Relaxed structures from a DFT study of interstitial Ar in MoSe2 (P63/mmc)

They can include metastable forms and reference structures, such as a clean host or a free molecule. Learned potentials proposed many of the starting structures, and made any amorphous part.

A periodic cell (ArMo18Se36), relaxed in r2SCAN+rVV10:
55
Lattice="9.916 0 0 4.958 8.5875 0 0 0 13.0926" pbc="T T T"
Se 4.962 0.982 1.794
Se 3.328 3.814 1.794
Se 6.593 3.812 1.792
Se 9.918 3.812 1.752
Se 8.256 6.69 1.752
Se 11.576 6.689 1.754
Se 1.758 1.019 1.876
Se 8.165 1.014 1.878
Se 4.957 6.571 1.88
Mo 9.916 1.919 3.443
Mo 8.262 4.773 3.414
Mo 11.564 4.771 3.415
Mo 6.619 7.632 3.444
Mo 9.912 7.634 3.415
Mo 13.205 7.627 3.449
Mo 3.341 1.933 3.496
Mo 6.575 1.936 3.496
Mo 4.96 4.731 3.497
Se 4.961 0.929 5.126
Se 1.656 0.96 5.103
Se 8.266 0.96 5.104
Se 3.28 3.837 5.126
Se 6.64 3.837 5.127
Se 9.916 3.83 5.071
Se 4.961 6.685 5.104
Se 8.273 6.678 5.072
Se 11.554 6.675 5.074
Se 3.32 1.913 8.012
Se 6.601 1.909 8.014
Se 9.913 1.902 7.982
Se 4.957 4.758 8.015
Se 8.233 4.751 7.96
Se 11.593 4.75 7.96
Se 6.607 7.628 7.982
Se 13.218 7.628 7.983
Se 9.913 7.659 7.96
Mo 1.668 0.96 9.637
Mo 8.255 0.956 9.643
Mo 9.913 3.857 9.589
Mo 4.958 6.668 9.643
Mo 8.298 6.652 9.591
Mo 11.532 6.654 9.59
Mo 4.962 0.954 9.671
Mo 3.309 3.816 9.671
Mo 6.611 3.815 9.671
Se 9.917 2.016 11.206
Se 6.708 7.574 11.209
Se 13.115 7.568 11.21
Se 3.297 1.899 11.332
Se 6.617 1.897 11.334
Se 4.956 4.776 11.334
Se 8.28 4.776 11.294
Se 11.546 4.773 11.292
Se 9.911 7.605 11.292
Ar -0.001 0 13.09

A periodic cell (ArMo18Se36, charge +2), relaxed in r2SCAN+rVV10 with forces of up to 0.16 eV/Å left:
55
Lattice="9.916 0 0 4.958 8.5875 0 0 0 13.0926" pbc="T T T"
Se 2.643 0.819 1.327
Se 5.064 0.767 1.29
Se 7.739 0.746 1.519
Se 11.5 6.568 1.537
Se 8.29 6.654 1.537
Se 9.866 4.011 1.599
Se 3.331 3.8 1.692
Se 6.676 3.764 1.726
Se 4.989 6.696 1.676
Ar 10.29 1.178 2.385
Mo 8.507 2.561 3.203
Mo 6.18 1.652 3.334
Mo 4.946 4.751 3.34
Mo 11.603 4.829 3.3
Mo 8.314 5.06 3.335
Mo 13.025 7.451 3.27
Mo 9.893 7.589 3.3
Mo 6.796 7.661 3.284
Mo 3.435 1.9 3.415
Se 8.089 0.8 4.915
Se 6.708 3.727 4.902
Se 9.917 3.802 4.907
Se 4.993 6.767 4.897
Se 3.312 3.834 5.017
Se 11.504 6.617 5.039
Se 1.815 0.882 5.059
Se 8.285 6.759 5.079
Se 4.863 0.839 5.182
Se 4.955 4.757 8.139
Se 3.297 1.892 8.156
Se 6.607 1.886 8.152
Se 9.906 1.884 8.154
Se 8.258 4.747 8.153
Se 11.554 4.748 8.156
Se 6.598 7.612 8.159
Se 9.911 7.604 8.165
Se 13.21 7.607 8.157
Mo 1.647 0.936 9.812
Mo 4.96 0.937 9.802
Mo 8.262 0.932 9.813
Mo 3.308 3.813 9.8
Mo 6.602 3.804 9.801
Mo 9.91 3.793 9.816
Mo 4.952 6.658 9.812
Mo 8.253 6.657 9.809
Mo 11.567 6.654 9.815
Se 3.309 1.905 11.434
Se 6.603 1.896 11.45
Se 9.908 1.88 11.48
Se 8.246 4.745 11.462
Se 11.566 4.742 11.467
Se 4.954 4.75 11.47
Se 6.598 7.608 11.464
Se 9.905 7.604 11.454
Se 13.213 7.604 11.469

A periodic cell (ArMo18Se36, charge +1, atomic moments summing to 0.9 μB), relaxed in r2SCAN+rVV10 with forces of up to 0.20 eV/Å left:
55
Lattice="9.916 0 0 4.958 8.5875 0 0 0 13.0926" pbc="T T T"
Ar 10.333 0.914 0.436
Se 5.032 1.069 1.611
Se 8.276 6.495 1.562
Se 3.311 3.876 1.73
Se 4.893 6.601 1.735
Se 2.533 0.451 1.758
Se 9.982 3.807 1.836
Se 11.476 6.706 1.764
Se 8.05 0.844 1.903
Se 6.757 3.72 1.948
Mo 3.407 2.021 3.403
Mo 4.972 4.733 3.441
Mo 11.609 4.823 3.439
Mo 6.603 7.389 3.362
Mo 9.713 7.741 3.364
Mo 6.395 1.677 3.543
Mo 8.419 4.998 3.483
Mo 13.166 7.516 3.456
Mo 8.942 2.4 3.679
Se 1.281 1.105 4.573
Se 11.415 6.73 5.033
Se 6.815 3.73 5.058
Se 3.31 3.869 5.112
Se 4.944 6.616 5.103
Se 4.714 0.936 5.203
Se 10.001 4.044 5.231
Se 8.184 6.817 5.173
Se 8.06 0.721 5.267
Se 9.9 1.898 8.016
Se 3.299 1.889 8.098
Se 6.567 1.883 8.086
Se 4.962 4.733 8.114
Se 8.207 4.784 8.053
Se 11.631 4.783 8.075
Se 6.588 7.609 8.087
Se 9.923 7.614 8.119
Se 13.226 7.567 8.093
Mo 9.908 3.885 9.629
Mo 1.645 0.941 9.707
Mo 8.229 0.921 9.68
Mo 8.254 6.662 9.738
Mo 4.945 0.935 9.766
Mo 3.309 3.787 9.766
Mo 6.618 3.786 9.753
Mo 4.961 6.649 9.762
Mo 11.584 6.659 9.764
Se 9.847 2.011 11.158
Se 3.268 1.873 11.416
Se 6.621 1.866 11.403
Se 4.968 4.729 11.425
Se 11.547 4.738 11.394
Se 8.278 4.751 11.379
Se 6.618 7.608 11.379
Se 9.91 7.599 11.414
Se 13.226 7.626 11.408

A periodic cell (ArMo38Se76), relaxed in r2SCAN+rVV10:
115
Lattice="-11.5687 -8.5875 0 -13.2214 5.725 0 -6.6107 0 -13.0926" pbc="T T T"
Se -24.8 -4.754 -11.418
Se -21.49 -4.772 -11.391
Se -18.175 -4.796 -11.394
Se -14.856 -4.772 -11.397
Se -26.442 -1.886 -11.391
Se -23.134 -1.9 -11.426
Se -19.827 -1.915 -11.418
Se -16.523 -1.917 -11.434
Se -13.201 -1.891 -11.433
Se -9.882 -1.882 -11.393
Se -24.772 0.972 -11.416
Se -21.469 0.958 -11.391
Se -18.191 0.956 -11.396
Se -14.886 0.973 -11.433
Se -11.562 0.981 -11.397
Se -16.553 3.842 -11.392
Se -16.425 -7.57 -11.244
Se -8.357 1.021 -11.243
Se -19.828 3.709 -11.241
Mo -23.141 -3.799 -9.755
Mo -16.517 -3.811 -9.753
Mo -13.21 -3.792 -9.761
Mo -21.486 -0.958 -9.756
Mo -18.165 -0.961 -9.762
Mo -24.773 -0.943 -9.755
Mo -14.871 -0.946 -9.783
Mo -11.566 -0.939 -9.753
Mo -16.53 1.912 -9.751
Mo -13.236 1.915 -9.763
Mo -18.174 -6.655 -9.675
Mo -14.809 -6.633 -9.665
Mo -26.444 -3.806 -9.744
Mo -19.827 -3.814 -9.745
Mo -8.273 -0.953 -9.674
Mo -19.829 1.842 -9.662
Mo -23.13 1.92 -9.744
Mo -9.975 1.952 -9.663
Mo -18.164 4.77 -9.673
Se -11.566 -4.754 -8.101
Se -21.495 -4.711 -8.06
Se -18.168 -4.732 -8.069
Se -14.85 -4.706 -8.065
Se -26.387 -1.909 -8.062
Se -23.132 -1.9 -8.098
Se -19.821 -1.901 -8.104
Se -16.508 -1.9 -8.11
Se -13.224 -1.886 -8.111
Se -9.941 -1.908 -8.068
Se -21.516 0.92 -8.06
Se -18.139 0.914 -8.063
Se -14.876 0.95 -8.112
Se -11.623 0.954 -8.065
Se -16.5 3.804 -8.067
Se -13.221 3.82 -8.104
Se -16.495 -7.609 -8.025
Se -8.283 0.979 -8.024
Se -19.83 3.792 -8.023
Se -11.571 -6.654 -5.069
Se -23.118 -3.841 -5.068
Se -14.905 4.746 -5.068
Se -18.179 -6.683 -4.989
Se -14.901 -6.667 -5.025
Se -19.778 -3.817 -5.027
Se -16.524 -3.813 -4.981
Se -13.261 -3.777 -5.029
Se -9.885 -3.783 -5.033
Se -21.46 -0.955 -5.024
Se -18.176 -0.977 -4.981
Se -14.893 -0.963 -4.982
Se -11.58 -0.961 -4.988
Se -8.269 -0.963 -4.994
Se -5.014 -0.954 -5.03
Se -16.55 1.844 -5.027
Se -9.906 1.849 -5.032
Se -19.835 1.892 -4.991
Se -13.233 1.87 -5.023
Mo -13.237 -7.632 -3.42
Mo -21.426 -4.815 -3.429
Mo -11.572 -4.704 -3.43
Mo -23.128 -1.91 -3.419
Mo -16.592 3.771 -3.428
Mo -13.227 3.793 -3.417
Mo -18.165 -4.778 -3.329
Mo -14.871 -4.775 -3.341
Mo -8.271 -4.782 -3.348
Mo -19.835 -1.924 -3.34
Mo -16.53 -1.917 -3.31
Mo -13.235 -1.902 -3.33
Mo -9.915 -1.904 -3.336
Mo -6.628 -1.919 -3.338
Mo -18.191 0.929 -3.331
Mo -14.883 0.949 -3.339
Mo -8.26 0.936 -3.337
Mo -4.957 0.944 -3.348
Mo -11.573 0.951 -3.347
Se -11.573 -6.572 -1.852
Se -23.044 -3.883 -1.849
Se -14.976 4.707 -1.848
Se -14.848 -6.704 -1.7
Se -19.839 -3.844 -1.695
Se -16.515 -3.835 -1.659
Se -13.209 -3.818 -1.696
Se -9.932 -3.821 -1.702
Se -6.628 -3.835 -1.676
Se -21.519 -0.98 -1.699
Se -18.199 -0.971 -1.659
Se -8.267 -0.963 -1.666
Se -4.959 -0.977 -1.702
Se -14.877 -0.945 -1.658
Se -11.574 -0.947 -1.674
Se -16.545 1.909 -1.695
Se -13.226 1.933 -1.698
Se -9.911 1.909 -1.701
Se -6.601 1.891 -1.675
Ar 0 0 0

A periodic cell (ArMo18Se36), relaxed in r2SCAN+rVV10 with forces of up to 0.14 eV/Å left:
55
Lattice="9.916 0 0 4.958 8.5875 0 0 0 13.0926" pbc="T T T"
Se 1.673 0.962 1.744
Se 3.307 3.793 1.742
Se 6.631 3.793 1.702
Se 9.958 3.793 1.747
Se 4.962 6.675 1.699
Se 8.289 6.667 1.704
Se 4.882 0.991 1.818
Se 8.39 1.008 1.833
Se 11.58 6.544 1.836
Mo 3.293 1.912 3.44
Mo 6.628 1.901 3.393
Mo 4.975 4.757 3.361
Mo 8.277 4.75 3.366
Mo 6.62 7.612 3.363
Mo 9.915 7.606 3.398
Mo 13.245 7.612 3.396
Mo 9.972 1.917 3.453
Mo 11.587 4.705 3.453
Se 4.979 0.939 5.048
Se 6.626 3.813 5.017
Se 4.984 6.659 5.018
Se 8.263 6.655 5.018
Se 1.681 0.908 5.07
Se 8.284 0.942 5.054
Se 3.358 3.812 5.071
Se 9.908 3.819 5.082
Se 11.587 6.664 5.055
Se 4.926 4.728 7.936
Se 6.614 7.65 7.939
Se 3.287 1.899 7.999
Se 6.599 1.888 7.965
Se 9.924 1.904 7.996
Se 8.282 4.737 7.951
Se 11.559 4.747 7.999
Se 9.906 7.616 7.968
Se 13.217 7.615 7.958
Mo 4.943 0.944 9.624
Mo 8.277 0.948 9.615
Mo 6.6 3.84 9.572
Mo 5 6.633 9.556
Mo 8.225 6.646 9.574
Mo 11.566 6.658 9.623
Mo 1.648 0.943 9.651
Mo 3.298 3.806 9.651
Mo 9.917 3.804 9.655
Se 6.6 1.998 11.191
Se 13.337 7.55 11.176
Se 9.806 7.564 11.197
Se 3.301 1.888 11.313
Se 9.898 1.884 11.315
Se 4.97 4.764 11.271
Se 8.235 4.76 11.274
Se 11.561 4.771 11.316
Se 6.598 7.594 11.271
Ar 11.596 8.561 13.052

A periodic cell (ArMo38Se76), relaxed in r2SCAN+rVV10:
115
Lattice="-11.5687 -8.5875 0 -13.2214 5.725 0 -6.6107 0 -13.0926" pbc="T T T"
Ar -13.218 0.002 -13.09
Se -16.511 -7.629 -11.424
Se -24.774 -4.8 -11.392
Se -21.454 -4.777 -11.395
Se -18.149 -4.758 -11.414
Se -14.846 -4.771 -11.389
Se -26.425 -1.92 -11.416
Se -23.122 -1.922 -11.432
Se -19.8 -1.896 -11.431
Se -16.481 -1.886 -11.391
Se -9.93 -1.888 -11.39
Se -24.79 0.951 -11.394
Se -21.485 0.968 -11.431
Se -18.16 0.977 -11.394
Se -8.25 0.972 -11.388
Se -19.829 3.829 -11.415
Se -16.521 3.811 -11.388
Se -13.205 -2.019 -11.24
Se -14.958 1.018 -11.239
Se -11.455 1.012 -11.243
Mo -18.151 -6.672 -9.752
Mo -14.863 -6.688 -9.754
Mo -23.116 -3.816 -9.751
Mo -19.809 -3.796 -9.759
Mo -24.764 -0.965 -9.76
Mo -21.47 -0.951 -9.78
Mo -18.164 -0.942 -9.75
Mo -19.835 1.911 -9.76
Mo -18.171 4.785 -9.752
Mo -13.206 -3.886 -9.661
Mo -26.426 -3.818 -9.743
Mo -16.507 -3.809 -9.742
Mo -14.872 -0.957 -9.672
Mo -11.541 -0.96 -9.671
Mo -8.253 -0.949 -9.742
Mo -23.129 1.908 -9.749
Mo -16.575 1.949 -9.659
Mo -13.204 1.928 -9.673
Mo -9.839 1.949 -9.663
Se -16.509 -7.628 -8.096
Se -18.164 -4.758 -8.099
Se -14.893 -4.809 -8.059
Se -11.518 -4.814 -8.062
Se -21.449 -4.711 -8.064
Se -26.419 -1.906 -8.102
Se -23.107 -1.904 -8.108
Se -19.823 -1.89 -8.109
Se -16.539 -1.912 -8.066
Se -9.878 -1.925 -8.065
Se -21.476 0.946 -8.109
Se -18.223 0.95 -8.062
Se -8.196 0.949 -8.06
Se -19.82 3.816 -8.101
Se -16.525 3.873 -8.057
Se -13.198 3.851 -8.067
Se -13.207 -1.937 -8.022
Se -14.882 0.975 -8.022
Se -11.526 0.974 -8.023
Se -18.192 -6.647 -5.068
Se -8.305 -0.97 -5.066
Se -4.949 -0.971 -5.069
Se -14.86 -6.672 -5.024
Se -11.576 -6.694 -4.982
Se -9.949 -3.872 -5.025
Se -23.143 -3.805 -4.981
Se -19.881 -3.771 -5.028
Se -16.506 -3.776 -5.032
Se -13.234 -3.826 -4.991
Se -21.513 -0.955 -4.982
Se -18.201 -0.954 -4.989
Se -14.888 -0.957 -4.995
Se -11.633 -0.947 -5.029
Se -19.854 1.878 -5.024
Se -16.525 1.855 -5.034
Se -13.23 1.912 -4.99
Se -9.952 1.928 -5.024
Se -14.829 4.779 -5.029
Mo -18.192 -4.698 -3.429
Mo -9.99 -1.946 -3.426
Mo -6.626 -1.925 -3.417
Mo -8.289 0.963 -3.418
Mo -4.959 0.961 -3.418
Mo -16.477 3.779 -3.432
Mo -13.235 -7.642 -3.341
Mo -21.491 -4.767 -3.341
Mo -14.892 -4.775 -3.348
Mo -11.59 -4.789 -3.331
Mo -8.283 -4.769 -3.339
Mo -23.151 -1.909 -3.311
Mo -19.855 -1.895 -3.331
Mo -16.535 -1.897 -3.337
Mo -13.247 -1.913 -3.338
Mo -14.88 0.943 -3.339
Mo -18.194 0.959 -3.348
Mo -11.577 0.952 -3.348
Mo -13.217 3.818 -3.331
Se -4.872 -1.015 -1.852
Se -8.374 -1.008 -1.845
Se -6.625 2.022 -1.849
Se -14.918 -6.698 -1.699
Se -11.599 -6.69 -1.66
Se -23.136 -3.828 -1.66
Se -19.829 -3.811 -1.696
Se -16.553 -3.813 -1.701
Se -13.249 -3.827 -1.675
Se -9.944 -3.808 -1.694
Se -6.624 -3.784 -1.698
Se -14.888 -0.955 -1.666
Se -11.58 -0.968 -1.701
Se -21.498 -0.939 -1.659
Se -18.194 -0.939 -1.675
Se -16.531 1.916 -1.703
Se -13.222 1.9 -1.676
Se -9.901 1.891 -1.7
Se -14.891 4.751 -1.698

A periodic cell (ArMo18Se36), relaxed in HSE06:
{"group": "P-1", "cell": {"a": 9.916, "b": 9.916, "c": 13.093, "alpha": 90.0, "beta": 90.0, "gamma": 120.0}, "sites": [["Ar", "1a", 0, 0, 0], ["Mo", "2i", 0.1112, 0.5561, 0.7384], ["Mo", "2i", 0.1114, 0.8883, 0.7365], ["Mo", "2i", 0.112, 0.2245, 0.7361], ["Mo", "2i", 0.2234, 0.1116, 0.2634], ["Mo", "2i", 0.2248, 0.4489, 0.2676], ["Mo", "2i", 0.2251, 0.776, 0.2676], ["Mo", "2i", 0.4443, 0.889, 0.7384], ["Mo", "2i", 0.4445, 0.5561, 0.7384], ["Mo", "2i", 0.4487, 0.2241, 0.7323], ["Se", "2i", 0.108, 0.5543, 0.3903], ["Se", "2i", 0.1116, 0.8895, 0.3886], ["Se", "2i", 0.1117, 0.2226, 0.3885], ["Se", "2i", 0.1146, 0.5577, 0.1396], ["Se", "2i", 0.1176, 0.8827, 0.1449], ["Se", "2i", 0.1183, 0.2359, 0.1447], ["Se", "2i", 0.221, 0.7778, 0.8636], ["Se", "2i", 0.2212, 0.4433, 0.8635], ["Se", "2i", 0.2213, 0.1104, 0.6113], ["Se", "2i", 0.2224, 0.777, 0.6137], ["Se", "2i", 0.2229, 0.4464, 0.6136], ["Se", "2i", 0.2341, 0.1172, 0.855], ["Se", "2i", 0.4437, 0.8866, 0.1395], ["Se", "2i", 0.4439, 0.2221, 0.1364], ["Se", "2i", 0.4441, 0.5578, 0.1396], ["Se", "2i", 0.4459, 0.2229, 0.3862], ["Se", "2i", 0.4468, 0.8931, 0.3905], ["Se", "2i", 0.4469, 0.5542, 0.3904]]}

A periodic cell (ArMo18Se36, charge +2), relaxed in HSE06 with forces of up to 0.19 eV/Å left:
55
Lattice="9.916 0 0 4.958 8.5875 0 0 0 13.0926" pbc="T T T"
Ar 10.122 0.436 0.265
Se 4.967 1.028 1.648
Se 8.279 6.6 1.616
Se 2.402 0.61 1.808
Se 3.34 3.86 1.809
Se 4.907 6.521 1.842
Se 11.481 6.709 1.804
Se 8.025 0.823 1.95
Se 10.015 3.85 1.878
Se 6.825 3.687 2.015
Mo 6.616 7.431 3.378
Mo 9.747 7.736 3.422
Mo 3.432 2.003 3.47
Mo 5.003 4.677 3.515
Mo 11.641 4.868 3.48
Mo 8.429 5.037 3.493
Mo 13.135 7.496 3.496
Mo 6.372 1.667 3.575
Mo 8.861 2.459 3.646
Se 1.285 1.121 4.595
Se 6.891 3.707 5.08
Se 4.978 6.62 5.103
Se 11.423 6.737 5.09
Se 3.302 3.856 5.152
Se 10.004 4.065 5.204
Se 8.188 6.831 5.183
Se 8.067 0.739 5.252
Se 4.731 0.921 5.253
Se 9.906 1.904 8.033
Se 8.208 4.775 8.04
Se 3.306 1.899 8.094
Se 6.583 1.89 8.095
Se 4.959 4.74 8.1
Se 11.627 4.785 8.06
Se 6.586 7.623 8.074
Se 9.926 7.639 8.09
Se 13.229 7.597 8.09
Mo 9.912 3.882 9.611
Mo 4.949 0.946 9.737
Mo 8.254 0.947 9.685
Mo 1.651 0.955 9.688
Mo 3.312 3.801 9.732
Mo 6.614 3.798 9.724
Mo 4.961 6.652 9.724
Mo 8.269 6.663 9.677
Mo 11.573 6.667 9.71
Se 9.893 2.042 11.186
Se 8.28 4.767 11.318
Se 11.544 4.756 11.332
Se 6.655 7.591 11.292
Se 9.906 7.601 11.347
Se 13.2 7.61 11.331
Se 3.276 1.887 11.364
Se 6.621 1.882 11.361
Se 4.964 4.743 11.372

A periodic cell (ArMo18Se36, charge +2, net moment 2 μB), relaxed in HSE06 with forces of up to 0.15 eV/Å left:
55
Lattice="9.916 0 0 4.958 8.5875 0 0 0 13.0926" pbc="T T T"
Ar 1.519 0.939 0.503
Se 9.96 4.015 1.633
Se 8.101 0.749 1.652
Se 4.742 0.913 1.689
Se 11.499 6.687 1.706
Se 8.146 6.848 1.701
Se 3.335 3.744 1.806
Se 6.793 3.685 1.794
Se 5.013 6.6 1.791
Se 1.052 1.256 3.177
Mo 8.743 2.543 3.276
Mo 6.4 1.607 3.352
Mo 5.031 4.673 3.391
Mo 11.623 4.843 3.365
Mo 8.39 5.05 3.351
Mo 13.178 7.457 3.368
Mo 9.82 7.659 3.406
Mo 3.418 1.872 3.572
Mo 6.62 7.454 3.59
Se 6.836 3.651 4.887
Se 8.221 0.785 4.978
Se 9.974 3.907 4.988
Se 11.518 6.677 5.036
Se 3.336 3.853 5.052
Se 4.9 6.53 5.08
Se 4.96 0.88 5.183
Se 8.316 6.655 5.187
Se 1.761 0.815 5.298
Se 3.28 1.894 8.089
Se 6.579 1.892 8.085
Se 9.873 1.901 8.076
Se 4.939 4.744 8.082
Se 8.229 4.752 8.079
Se 11.547 4.765 8.083
Se 6.581 7.61 8.085
Se 9.902 7.613 8.099
Se 13.183 7.605 8.08
Mo 1.621 0.947 9.7
Mo 4.943 0.939 9.708
Mo 8.227 0.933 9.695
Mo 3.287 3.813 9.702
Mo 6.593 3.801 9.715
Mo 9.887 3.824 9.693
Mo 4.925 6.655 9.696
Mo 8.25 6.657 9.699
Mo 11.552 6.664 9.721
Se 3.296 1.905 11.311
Se 9.844 1.921 11.286
Se 11.545 4.749 11.349
Se 4.931 4.753 11.349
Se 8.24 4.758 11.348
Se 6.581 7.583 11.293
Se 6.585 1.885 11.35
Se 9.888 7.614 11.352
Se 13.203 7.615 11.351

A periodic cell (ArMo18Se36, charge +1, net moment 1 μB), relaxed in HSE06 with forces of up to 0.12 eV/Å left:
55
Lattice="9.916 0 0 4.958 8.5875 0 0 0 13.0926" pbc="T T T"
Ar 10.326 0.885 0.446
Se 5.027 1.072 1.65
Se 8.272 6.497 1.6
Se 2.533 0.447 1.783
Se 3.318 3.884 1.769
Se 4.887 6.588 1.773
Se 11.469 6.713 1.799
Se 8.049 0.844 1.927
Se 9.982 3.821 1.867
Se 6.765 3.714 1.986
Mo 3.412 2.018 3.41
Mo 11.607 4.827 3.449
Mo 6.606 7.381 3.369
Mo 9.701 7.743 3.369
Mo 4.978 4.729 3.459
Mo 8.421 4.992 3.495
Mo 13.161 7.514 3.465
Mo 6.402 1.677 3.556
Mo 8.937 2.407 3.683
Se 1.271 1.107 4.545
Se 6.821 3.728 5.05
Se 11.407 6.734 5.019
Se 3.308 3.87 5.101
Se 4.943 6.616 5.09
Se 4.715 0.93 5.192
Se 10.004 4.051 5.219
Se 8.187 6.813 5.164
Se 8.057 0.717 5.252
Se 9.902 1.898 8.034
Se 3.302 1.89 8.108
Se 6.569 1.883 8.096
Se 4.961 4.735 8.122
Se 8.208 4.784 8.063
Se 11.63 4.785 8.083
Se 6.589 7.61 8.098
Se 9.922 7.616 8.127
Se 13.226 7.572 8.101
Mo 9.909 3.879 9.626
Mo 1.646 0.944 9.702
Mo 8.235 0.926 9.677
Mo 6.618 3.787 9.74
Mo 4.962 6.652 9.749
Mo 8.254 6.662 9.726
Mo 11.584 6.66 9.749
Mo 4.947 0.936 9.753
Mo 3.308 3.789 9.752
Se 9.855 2.009 11.16
Se 8.28 4.752 11.345
Se 6.619 7.611 11.349
Se 3.273 1.875 11.382
Se 6.622 1.868 11.369
Se 4.967 4.731 11.387
Se 11.545 4.739 11.358
Se 9.909 7.599 11.377
Se 13.223 7.625 11.37

A periodic cell (ArMo18Se36), relaxed in DD-RSH-CAM:
{"group": "P-1", "cell": {"a": 9.916, "b": 9.916, "c": 13.093, "alpha": 90.0, "beta": 90.0, "gamma": 120.0}, "sites": [["Ar", "1a", 0, 0, 0], ["Mo", "2i", 0.1112, 0.5561, 0.7384], ["Mo", "2i", 0.1114, 0.8883, 0.7366], ["Mo", "2i", 0.112, 0.2245, 0.7361], ["Mo", "2i", 0.2234, 0.1116, 0.2634], ["Mo", "2i", 0.2249, 0.449, 0.2676], ["Mo", "2i", 0.2252, 0.7759, 0.2676], ["Mo", "2i", 0.4443, 0.889, 0.7385], ["Mo", "2i", 0.4445, 0.5562, 0.7385], ["Mo", "2i", 0.4488, 0.2242, 0.7323], ["Se", "2i", 0.108, 0.5543, 0.3904], ["Se", "2i", 0.1116, 0.8895, 0.3886], ["Se", "2i", 0.1117, 0.2227, 0.3886], ["Se", "2i", 0.1146, 0.5578, 0.1395], ["Se", "2i", 0.1176, 0.8827, 0.1449], ["Se", "2i", 0.1184, 0.2361, 0.1447], ["Se", "2i", 0.221, 0.7778, 0.8638], ["Se", "2i", 0.2212, 0.4433, 0.8636], ["Se", "2i", 0.2213, 0.1104, 0.6113], ["Se", "2i", 0.2224, 0.777, 0.6137], ["Se", "2i", 0.2229, 0.4464, 0.6136], ["Se", "2i", 0.2342, 0.1172, 0.855], ["Se", "2i", 0.4438, 0.8867, 0.1394], ["Se", "2i", 0.4439, 0.2221, 0.1362], ["Se", "2i", 0.4441, 0.5578, 0.1395], ["Se", "2i", 0.4459, 0.2229, 0.3862], ["Se", "2i", 0.4469, 0.8932, 0.3905], ["Se", "2i", 0.447, 0.5542, 0.3905]]}

A periodic cell (ArMo18Se36, charge +2), relaxed in DD-RSH-CAM with forces of up to 0.18 eV/Å left:
55
Lattice="9.916 0 0 4.958 8.5875 0 0 0 13.0926" pbc="T T T"
Se 5.054 0.76 1.312
Se 2.647 0.822 1.361
Se 7.722 0.738 1.549
Se 9.861 4.024 1.623
Se 11.497 6.567 1.555
Se 8.293 6.659 1.556
Se 3.337 3.803 1.714
Se 6.677 3.764 1.745
Se 4.988 6.691 1.703
Ar 10.276 1.174 2.359
Mo 8.502 2.559 3.197
Mo 6.18 1.657 3.329
Mo 4.951 4.75 3.344
Mo 11.608 4.828 3.299
Mo 8.31 5.055 3.333
Mo 13.018 7.443 3.27
Mo 9.894 7.584 3.297
Mo 6.804 7.666 3.281
Mo 3.451 1.906 3.413
Se 8.07 0.794 4.889
Se 6.711 3.722 4.881
Se 9.913 3.805 4.879
Se 4.994 6.772 4.873
Se 1.827 0.879 5.035
Se 3.312 3.836 5
Se 11.5 6.615 5.019
Se 8.288 6.759 5.058
Se 4.861 0.833 5.16
Se 3.299 1.892 8.177
Se 6.607 1.886 8.173
Se 9.907 1.885 8.178
Se 8.259 4.747 8.176
Se 11.556 4.749 8.177
Se 4.955 4.757 8.163
Se 6.599 7.613 8.178
Se 9.911 7.605 8.183
Se 13.211 7.608 8.179
Mo 1.65 0.938 9.813
Mo 4.961 0.937 9.805
Mo 8.262 0.934 9.813
Mo 3.308 3.811 9.803
Mo 6.604 3.804 9.803
Mo 9.913 3.795 9.817
Mo 4.955 6.659 9.812
Mo 8.256 6.66 9.81
Mo 11.567 6.656 9.816
Se 3.309 1.902 11.422
Se 6.603 1.894 11.434
Se 8.247 4.746 11.442
Se 11.567 4.743 11.447
Se 4.954 4.75 11.448
Se 6.6 7.608 11.444
Se 9.906 7.605 11.437
Se 13.214 7.605 11.448
Se 9.908 1.881 11.456

A periodic cell (ArMo18Se36, charge +1, net moment 1 μB), relaxed in DD-RSH-CAM with forces of up to 0.14 eV/Å left:
55
Lattice="9.916 0 0 4.958 8.5875 0 0 0 13.0926" pbc="T T T"
Ar 10.314 0.844 0.44
Se 8.271 6.501 1.605
Se 5.023 1.078 1.658
Se 2.537 0.446 1.787
Se 3.322 3.886 1.78
Se 4.885 6.578 1.785
Se 11.464 6.715 1.808
Se 8.044 0.841 1.933
Se 9.983 3.831 1.868
Se 6.777 3.708 2.002
Mo 3.409 2.014 3.421
Mo 6.61 7.382 3.378
Mo 9.7 7.748 3.38
Mo 4.983 4.722 3.473
Mo 11.603 4.826 3.46
Mo 8.43 4.999 3.507
Mo 13.159 7.514 3.475
Mo 6.401 1.676 3.569
Mo 8.934 2.411 3.682
Se 1.264 1.112 4.542
Se 11.4 6.737 5.028
Se 6.832 3.729 5.06
Se 3.308 3.869 5.114
Se 4.945 6.614 5.102
Se 4.714 0.932 5.207
Se 10.005 4.053 5.231
Se 8.188 6.818 5.178
Se 8.059 0.718 5.26
Se 9.903 1.898 8.029
Se 3.302 1.89 8.099
Se 6.572 1.883 8.087
Se 4.96 4.736 8.11
Se 8.207 4.783 8.053
Se 11.628 4.784 8.072
Se 6.588 7.612 8.089
Se 9.921 7.619 8.115
Se 13.226 7.575 8.092
Mo 9.909 3.878 9.618
Mo 1.646 0.945 9.696
Mo 4.947 0.938 9.743
Mo 8.238 0.928 9.672
Mo 3.309 3.791 9.742
Mo 6.617 3.789 9.73
Mo 4.961 6.651 9.739
Mo 8.255 6.663 9.714
Mo 11.581 6.661 9.737
Se 9.859 2.012 11.159
Se 11.545 4.74 11.348
Se 8.279 4.754 11.335
Se 6.62 7.609 11.337
Se 3.275 1.877 11.373
Se 6.621 1.869 11.361
Se 4.966 4.732 11.379
Se 9.908 7.599 11.368
Se 13.221 7.623 11.359
